DFT results

[LDA] orthorhombic BrC₇F₄N (space group Pna2₁), at p = 2 GPa: volume = 12 Å³/atom [experiment: BrC7F4N (Pna21) at ambient pressure: volume = 14.34 Å³/atom (180 K, diffraction)]
[BEEF-vdW] tetragonal Cu₂HgSc₃ (space group P4/mmm): volume = 19 Å³/atom
[HSE06+D3] orthorhombic carbon ditelluride (space group Pbcn): volume = 39 Å³/atom
[PBEsol] monoclinic S₆Se₂Sn₃Ti (space group C2), biaxially strained by +1.6% in the (100) plane: volume = 23 Å³/atom
[CHGNet 0.3.0 (machine-learned potential)] monoclinic NiPtTa (space group C2/m): volume = 15 Å³/atom
[r2SCAN+D3(BJ)] triclinic C₁₅H₂₆O₃S (space group P1), at p = 0.5 GPa (remark: doubtful: the cell isn't fully relaxed): volume = 8 Å³/atom [experiment: C15H26O3S (P1) at ambient pressure: volume = 8.56 Å³/atom (293 K, diffraction)]
[PBEsol] orthorhombic Ga₄IrPtSr₂ (space group Amm2), biaxially strained by -0.75% in the (001) plane: volume = 21 Å³/atom
[PBEsol] orthorhombic Fe₂NiPd₃Pt₂ (space group Amm2): volume = 14 Å³/atom
[optB88-vdW] orthorhombic ordered Mg₀.₂₅Hg₀.₅Zn₀.₂₅Te (space group Pmm2), uniaxial strain ε = -1% along [001]: volume = 34 Å³/atom
[PBEsol] tetragonal MnPt₂Zr (space group P4/mmm): volume = 15 Å³/atom
[HSE06] tetragonal CdPb₄Te₅ (space group I4/mmm), biaxially strained by -1% in the (001) plane: volume = 33 Å³/atom
[TPSS] hexagonal zirconium(II) oxide, at p = 5 GPa: volume = 13 Å³/atom [experiment: ZrO (Fm-3m) at ambient pressure: volume = 12.33 Å³/atom (diffraction)]